First-principles data

crystal & symmetry & theory & result & observed \\
\hline
MgIrP2 & R3m & PET-OMat-S (machine-learned potential) & V/N 21 Å^3/atom & - \\
hexagonal close-packed tantalum & - & PET-OMAD-S (machine-learned potential) & V/N 18 Å^3/atom & Ta (P-421m): volume 18.44 Å³/atom (295 K, diffraction) \\
Pr3GaC (praseodymium gallium carbide) & Pm-3m & PBE+U & calculated bandgap energy 0.0 eV & - \\
GeGa4Te7 & P-3m1 & rev-vdW-DF2 & near-Fermi-level density of states (DOS, window half-width ≈ 0.4 eV) 0.461 states/eV per atom & - \\